At the r2SCAN+U level, FePtO4 (I41md) shows a maximum magnetic moment on an individual atom of 3.91 Bohr magnetons, a magnetic polarization J of 0.18 T, a Fermi-level spin polarization magnitude of 84 % and an energy of the lowest non-ferromagnetic order relative to the ferromagnetic state of -55 meV per magnetic atom.
At the r²SCAN level, the cobalt palladium oxide Co₃PdO₆ (No. 10) shows a maximum magnetic moment on an individual atom of 2.51 Bohr magnetons, a magnetic polarization J of 0.12 T and an energy of the lowest non-ferromagnetic order relative to the ferromagnetic state of -39 meV per magnetic atom.
According to r²SCAN, the silver magnesium fluoride Ag₂Mg₂F₇ (No. 227) has a maximum magnetic moment on an individual atom of 0.34 Bohr magnetons, a magnetic polarization J of 0.09 T, a Fermi-level spin polarization magnitude of 100 % and an energy of the lowest non-ferromagnetic order relative to the ferromagnetic state of 7 meV per magnetic atom.
At the r²SCAN level, intermetallic VFe₄Co (No. 156) shows a maximum magnetic moment on an individual atom of 2.80 Bohr magnetons, a magnetic polarization J of 1.63 T and a Fermi-level spin polarization magnitude of 12 %.
According to r2SCAN+U, the iron titanium oxide Fe₆Ti₄O₁₅ (No. 2) (remark: the magnetic order is undecided) has a maximum magnetic moment on an individual atom of 3.92 Bohr magnetons, a magnetic polarization J of 0.71 T and an energy of the lowest non-ferromagnetic order relative to the ferromagnetic state of -50 meV per magnetic atom.
According to r²SCAN, Ca3IrO6 (P21/c) has a maximum magnetic moment on an individual atom of 1.18 Bohr magnetons, a magnetic polarization J of 0.00 T and an energy of the lowest non-ferromagnetic order relative to the ferromagnetic state of -34 meV per magnetic atom.
At the r²SCAN level, TiV3 (Cmmm) shows a maximum magnetic moment on an individual atom of 1.08 Bohr magnetons, a magnetic polarization J of 0.00 T, a Fermi-level spin polarization magnitude of 0.00 % and an energy of the lowest non-ferromagnetic order relative to the ferromagnetic state of -34 meV per magnetic atom.
According to r²SCAN, Heusler TiCo₂Ge has a maximum magnetic moment on an individual atom of 1.20 Bohr magnetons, a magnetic polarization J of 0.48 T, a Fermi-level spin polarization magnitude of 100 % and an energy of the lowest non-ferromagnetic order relative to the ferromagnetic state of 141 meV per magnetic atom. Experiment gives it a saturation moment per atom of 0.485 μB (L2_1).
According to r²SCAN, the strontium nickel nitride Sr₃Ni₇N₄ (No. 71) has a maximum magnetic moment on an individual atom of 0.53 Bohr magnetons, a magnetic polarization J of 0.00 T, a Fermi-level spin polarization magnitude of 0.00 % and an energy of the lowest non-ferromagnetic order relative to the ferromagnetic state of -9 meV per magnetic atom.
At the r²SCAN level, the calcium copper silicide Ca₂CuSi (No. 160) (remark: the magnetic order is undecided) shows a maximum magnetic moment on an individual atom of 0.02 Bohr magnetons, a magnetic polarization J of 0.03 T and a Fermi-level spin polarization magnitude of 1 %.
According to r2SCAN+U, the strontium cobalt oxide Sr₃Co₂O₆ (No. 15) has a maximum magnetic moment on an individual atom of 2.94 Bohr magnetons, a magnetic polarization J of 0.00 T and an energy of the lowest non-ferromagnetic order relative to the ferromagnetic state of -1 meV per magnetic atom. When Sr3Co2O6 (R-3c) is measured, the saturation moment per atom is 0.4091 μB (powder, in a saturating field, SQUID magnetometry).
According to r²SCAN, Ti3AuO (Pm-3m) has a maximum magnetic moment on an individual atom of 0.40 Bohr magnetons, a magnetic polarization J of 0.32 T, a Fermi-level spin polarization magnitude of 56 % and an energy of the lowest non-ferromagnetic order relative to the ferromagnetic state of 14 meV per magnetic atom.
At the r²SCAN level, the magnesium chromium fluoride MgCrF₆ (No. 148) shows a maximum magnetic moment on an individual atom of 1.62 Bohr magnetons, a magnetic polarization J of 0.24 T and an energy of the lowest non-ferromagnetic order relative to the ferromagnetic state of 1 meV per magnetic atom.
According to r²SCAN, intermetallic Th₃Ga₄ (No. 71) (remark: the magnetic order is undecided) has a maximum magnetic moment on an individual atom of 0.16 Bohr magnetons, a magnetic polarization J of 0.07 T, a Fermi-level spin polarization magnitude of 20 % and an energy of the lowest non-ferromagnetic order relative to the ferromagnetic state of 5 meV per magnetic atom.
According to r²SCAN, Mn3Co4Al (I4/mmm) has a maximum magnetic moment on an individual atom of 3.01 Bohr magnetons, a magnetic polarization J of 1.54 T, a Fermi-level spin polarization magnitude of 89 % and an energy of the lowest non-ferromagnetic order relative to the ferromagnetic state of 95 meV per magnetic atom.
At the r²SCAN level, intermetallic MnGa₂ (No. 123) shows a maximum magnetic moment on an individual atom of 3.45 Bohr magnetons, a magnetic polarization J of 0.00 T, a Fermi-level spin polarization magnitude of 0.00 % and an energy of the lowest non-ferromagnetic order relative to the ferromagnetic state of -6 meV per magnetic atom.
At the r²SCAN level, the zinc cobalt tantalum oxide Zn₂CoTa₂O₈ (No. 15) (remark: the magnetic order is undecided) shows a maximum magnetic moment on an individual atom of 2.58 Bohr magnetons, a magnetic polarization J of 0.24 T and an energy of the lowest non-ferromagnetic order relative to the ferromagnetic state of 0.0 meV per magnetic atom.
According to r2SCAN+U, CrNaP₂O₇ (No. 5) has a maximum magnetic moment on an individual atom of 2.44 Bohr magnetons, a magnetic polarization J of 0.00 T and an energy of the lowest non-ferromagnetic order relative to the ferromagnetic state of -1 meV per magnetic atom.
According to r²SCAN, the calcium ruthenium iridium oxide Ca₂RuIrO₆ (No. 12) has a maximum magnetic moment on an individual atom of 1.04 Bohr magnetons, a magnetic polarization J of 0.00 T and an energy of the lowest non-ferromagnetic order relative to the ferromagnetic state of -25 meV per magnetic atom.
At the r²SCAN level, Fe3Ni (Cmmm) shows a maximum magnetic moment on an individual atom of 2.86 Bohr magnetons, a magnetic polarization J of 2.24 T, a Fermi-level spin polarization magnitude of 63 % and an energy of the lowest non-ferromagnetic order relative to the ferromagnetic state of 42 meV per magnetic atom.
According to r²SCAN, the uranium cobalt germanide UCo₂Ge₂ (No. 139) has a maximum magnetic moment on an individual atom of 2.30 Bohr magnetons, a magnetic polarization J of 0.04 T, a Fermi-level spin polarization magnitude of 11 % and an energy of the lowest non-ferromagnetic order relative to the ferromagnetic state of -70 meV per magnetic atom.
At the r²SCAN level, Ba3Mn2O8 (R-3m) shows a maximum magnetic moment on an individual atom of 1.44 Bohr magnetons, a magnetic polarization J of 0.00 T and an energy of the lowest non-ferromagnetic order relative to the ferromagnetic state of -3 meV per magnetic atom.
According to r²SCAN, the uranium osmium carbide U₂OsC₂ (No. 139) has a maximum magnetic moment on an individual atom of 0.91 Bohr magnetons, a magnetic polarization J of 0.00 T, a Fermi-level spin polarization magnitude of 0.00 % and an energy of the lowest non-ferromagnetic order relative to the ferromagnetic state of -18 meV per magnetic atom.
According to r²SCAN, the barium calcium iridium oxide Ba₃CaIr₂O₉ (No. 164) (remark: the magnetic order is undecided) has a maximum magnetic moment on an individual atom of 0.82 Bohr magnetons, a magnetic polarization J of 0.22 T, a Fermi-level spin polarization magnitude of 100 % and an energy of the lowest non-ferromagnetic order relative to the ferromagnetic state of 1 meV per magnetic atom.
According to r²SCAN, intermetallic MnFeCo₆ (No. 38) has a maximum magnetic moment on an individual atom of 3.37 Bohr magnetons, a magnetic polarization J of 2.27 T, a Fermi-level spin polarization magnitude of 59 % and an energy of the lowest non-ferromagnetic order relative to the ferromagnetic state of 140 meV per magnetic atom.
At the r²SCAN level, K2V3O8 (P4bm) (remark: the magnetic order is undecided) shows a maximum magnetic moment on an individual atom of 0.61 Bohr magnetons, a magnetic polarization J of 0.06 T and an energy of the lowest non-ferromagnetic order relative to the ferromagnetic state of 0.0 meV per magnetic atom. When K2V3O8 (P4bm) is measured, the ordered moment is 0.72 μB (single crystal, for V, 1.6 K, single-crystal neutron diffraction).
At the r2SCAN+U level, perovskite FeMn₂SbO₆ shows a maximum magnetic moment on an individual atom of 4.20 Bohr magnetons, a magnetic polarization J of 0.00 T and an energy of the lowest non-ferromagnetic order relative to the ferromagnetic state of -39 meV per magnetic atom. Experimentally, FeMn2SbO6 (ilmenite-type, Fe/Sb disordered, R-3) has a saturation moment per atom of 0.435 μB (ceramic, 10 K, SQUID magnetometry).
According to r2SCAN+U, the platinum vanadium oxide PtVO₄ (No. 109) has a maximum magnetic moment on an individual atom of 0.88 Bohr magnetons, a magnetic polarization J of 0.00 T and an energy of the lowest non-ferromagnetic order relative to the ferromagnetic state of -4 meV per magnetic atom.
At the r²SCAN level, the titanium gallium antimonide Ti₁₀Ga₃Sb₃ (No. 42) shows a maximum magnetic moment on an individual atom of 0.38 Bohr magnetons, a magnetic polarization J of 0.00 T, a Fermi-level spin polarization magnitude of 0.00 % and an energy of the lowest non-ferromagnetic order relative to the ferromagnetic state of -11 meV per magnetic atom.
According to HSE06, TiMoN2 (P-6m2) (remark: the magnetic order is undecided) has a maximum magnetic moment on an individual atom of 0.16 Bohr magnetons, a magnetic polarization J of 0.10 T and an energy of the lowest non-ferromagnetic order relative to the ferromagnetic state of 7.4 meV per magnetic atom.
According to r²SCAN, Fe₃GeTe₂ (No. 194) (remark: the magnetic order is undecided) has a maximum magnetic moment on an individual atom of 2.80 Bohr magnetons, a magnetic polarization J of 0.68 T, a Fermi-level spin polarization magnitude of 29 % and an energy of the lowest non-ferromagnetic order relative to the ferromagnetic state of 4 meV per magnetic atom. In experiments on it, the ordered moment is 1.625 μB (for Fe, saturation moment per Fe at 0 K) and the saturation moment per atom is 0.7391 μB (2 K, vibrating-sample magnetometry).
At the r2SCAN+U level, MnPtTeO6 (P-31c) shows a maximum magnetic moment on an individual atom of 4.30 Bohr magnetons, a magnetic polarization J of 0.00 T and an energy of the lowest non-ferromagnetic order relative to the ferromagnetic state of -6 meV per magnetic atom.